## NbCoPd [Imm2, no. 44]
r2SCAN results
D(E) averaged from about 0.2 eV below to about 0.2 eV above E$_F$: 0.635 states/eV per atom
average v$_F$: 3.083 10⁵ m/s

## Hf2Pd [I4/mmm]
PBEsol results
D(E) averaged from about 0.2 eV below to about 0.2 eV above E$_F$: 0.601 states/eV per atom
average v$_F$: 4.795 10⁵ m/s

## Ca$_2$Au$_3$Si [R-3m, no. 166]
MACE-MPA-0 (machine-learned potential) results
elastic stiffness c44: 20.60 GPa
Poisson's ratio (Voigt–Reuss–Hill average): 0.352
isotropic aggregate V$_P$: 3.338 km s⁻¹
aggregate shear-wave velocity V$_S$: 1.595 km s⁻¹
elastic-constant Debye temperature T$_D$: 195.0 K

## Cs$_2$AgCl$_7$ [I4/mmm, no. 139], uniaxially strained by +0.8% along [001]
r2SCAN results
⟨ε$_⊥$⟩: -0.066 %

## GaAl$_2$N$_3$ [Imm2, no. 44]
PBEsol results
total (electronic + ionic) dielectric constant: 9.1

## B2 CoFe [Pm-3m, no. 221], (111) plane strained biaxially by -2%
PET-OMat-S (machine-learned potential) results
energy difference ΔE with respect to the unstrained lattice: 11.13 meV per atom
mean in-plane stress (negative in compression): -7.899 GPa

## NiAs-type MgTe
GW (G₀W₀@r2SCAN) results
theoretical minimum direct energy gap: 3.287 eV
experiment: MgTe (F-43m): band gap 3.5 eV (quoted in the Experimental column of Table 1)

## Mg$_4$RhPd [P4/mmm, no. 123]
AM05 results
D(E) averaged from about 0.2 eV below to about 0.2 eV above E$_F$: 0.356 states/eV per atom

## Ga2Al4P3Sb3 [P-4m2]
AM05 results
reciprocal of the direction-averaged inverse hole effective mass: 0.189 m_e

## SnGe$_2$SiO$_8$ [P2/m, no. 10]
LDA results
theoretical minimum direct energy gap: 1.949 eV

## Y$_6$Zn$_3$AlGa$_2$ [Immm, no. 71], uniaxial ε_[001] = +3.6%, ε$_⊥$ = 0
r2SCAN results
⟨d$_{NN}$⟩: 3.087 Å
shortest Zn–neighbor distance in the first coordination shell: 3.076 Å
longest Zn–neighbour distance in the first coordination sphere: 3.705 Å

## BaPbCl$_4$ [P4/mmm, no. 123]
LDA results
remark: without LO-TO splitting
maximum zone-center phonon frequency (no LO-TO splitting): 211 cm⁻¹